DFT results

DFT (PBE) predicts that Bi2Hg3S2Cl8 (C2/m) has a lattice parameter a of 13.227 Å, a b lattice parameter of 7.586 Å, a lattice constant c of 9.584 Å and a lattice angle β of 116.95 degrees. When it is measured, a = 12.938, b = 7.383, c = 9.261 Å (on the paper's own axes).

revTPSS gives alpha-Co₂Si a lattice parameter a of 4.797 Å, a b lattice parameter of 3.679 Å and a lattice constant c of 6.952 Å. Measurements on it find a = 4.906, b = 3.729, c = 7.09 Å (powder, Guinier X-ray diffraction, on the paper's own axes).

r2SCAN meta-GGA predicts that anti-CdCl2-type CY₂ has a lattice parameter a of 3.620 Å and a lattice constant c of 18.387 Å. In experiments on it, a = 3.625, c = 17.964 Å (diffraction).

optB86b-vdW predicts that GaCl₃ (gallium chloride) (C2/m) has a lattice parameter a of 11.897 Å, a b lattice parameter of 6.825 Å, a lattice constant c of 6.950 Å and a lattice angle β of 125.46 degrees.

DFT-LDA predicts that A15 Cr₃Si has a lattice parameter a of 4.427 Å. When it is measured, a = 4.556 Å (A15).

MS2 predicts that orthorhombic BaBr2 (Pnma) has a lattice parameter a of 8.293 Å, a b lattice parameter of 4.990 Å and a lattice constant c of 9.956 Å. In experiments on it, a = 8.276, b = 4.956, c = 9.919 Å (quoted from Brackett et al., on the paper's own axes).

OFR2 gives Ni a lattice parameter a of 3.466 Å. In experiments on it, a = 3.52 Å (cubic, 300 K).

r2SCAN+rVV10 gives alpha-SiZr (Pnma) a lattice parameter a of 6.990 Å, a b lattice parameter of 3.787 Å and a lattice constant c of 5.308 Å. Experiment gives it a = 6.993, b = 3.784, c = 5.3 Å (powder, Debye-Scherrer XRD, on the paper's own axes).

optB88-vdW predicts that PtSe2 (P-3m1) has a lattice parameter a of 3.796 Å and a lattice constant c of 5.133 Å. Experimentally, it has a = 3.732, c = 5.072 Å (CdI2 type).

OFR2 gives 1T-TiSe2 (P-3m1) a lattice parameter a of 3.517 Å and a lattice constant c of 6.113 Å. As measured, it has a = 3.53, c = 6 Å (CdI2 type).

DFT (PBE) predicts that CrB-type BNb (Cmcm) has a lattice parameter a of 3.306 Å, a b lattice parameter of 8.758 Å and a lattice constant c of 3.170 Å. Experimentally, it has a = 3.298, b = 8.724, c = 3.166 Å (diffraction, on the paper's own axes).

LAK predicts that InBr (indium bromide) (Cmcm) has a lattice parameter a of 4.640 Å, a b lattice parameter of 13.216 Å and a lattice constant c of 4.834 Å. Measurements on it find a = 4.46, b = 12.39, c = 4.73 Å (diffraction, on the paper's own axes).